First-principles data

triclinic Cl2 F2 N3 P1 S2 [P1, No. 1] by r²SCAN+D4 => density 2.15 g/cm³
tetragonal Br1 Cl2 Pb1 Rb1 [P4/mbm, No. 127] by r²SCAN+rVV10 => magnetic moment 0.00 μB/atom
NaBF4 [P3121] by DFT (PBE) => volume 13.0 Å³/atom [expt.: NaBF4 (Cmcm): volume 12.11 Å³/atom (diffraction)]
monoclinic N2 Nb1 [P21/c, No. 14] by r2SCAN meta-GGA => density 6.99 g/cm³, energy above competing phases 229 meV/atom, cohesive energy 6.06 eV/atom, states at Fermi level 0.06 per eV per atom
orthorhombic Br6 Mo1 Os1 [Pmm2, No. 25] by r²SCAN+U+rVV10 => magnetic moment 0.00 μB/atom
tetragonal H1 Rb1 Se1 V1 [P4/mmm, No. 123] by r²SCAN+rVV10 => density 4.24 g/cm³, cohesive energy 3.51 eV/atom
Cr2AlC MAX phase [P63/mmc, No. 194] by r²SCAN+rVV10 => formation energy -0.14 eV/atom
orthorhombic Ge1 Mo1 Ru1 [Pnma, No. 62] by r2SCAN meta-GGA => bulk modulus 223 GPa
tetragonal Cr2 Ti1 [I4/mmm, No. 139] by r2SCAN meta-GGA => density 5.92 g/cm³, energy above competing phases 73 meV/atom, cohesive energy 3.81 eV/atom, states at Fermi level 0.70 per eV per atom
hexagonal Ba1 Ca2 Si3 Zn3 [P-6m2, No. 187] by r2SCAN meta-GGA => magnetic moment 0.00 μB/atom
AlS [R3m] by r²SCAN+rVV10 => magnetic moment 0.00 μB/atom
trigonal Ba1 S6 V3 [P-31m, No. 162] by r2SCAN meta-GGA (remark: the magnetic order is undecided) => largest atomic moment 1.60 μB, magnetisation 0.25 T, size of the spin polarisation at Fermi level 100 %, lead of parallel spins over the best other order 1 meV per magnetic atom